Computed values

Formula & Space group & System & experiment & Method & Result \\
\hline
SnBi₂Sb₂Te₇ & P3̄m1 & at 1.5 gigapascals & - & PBE+D3(BJ) & ΔV/V_0 -3.203 % \\
CdZnSSe & P3m1 & +2% biaxial strain in (0001), no Poisson relaxation & - & DFT-PBE & lowest zone-center optical phonon frequency (negative if imaginary) 49.34 1/cm \\
rocksalt titanium mononitride & Fm3̄m & - & volume 9.51 Å³/atom (diffraction) & DFT-PBE & volume per atom 9.6 Å^3/atom \\
As₄SeS & P3̄m1 & - & - & r2SCAN+D3(BJ) & D(E) averaged from about 0.4 eV below to about 0.4 eV above E_F 0.337 states/eV per atom \\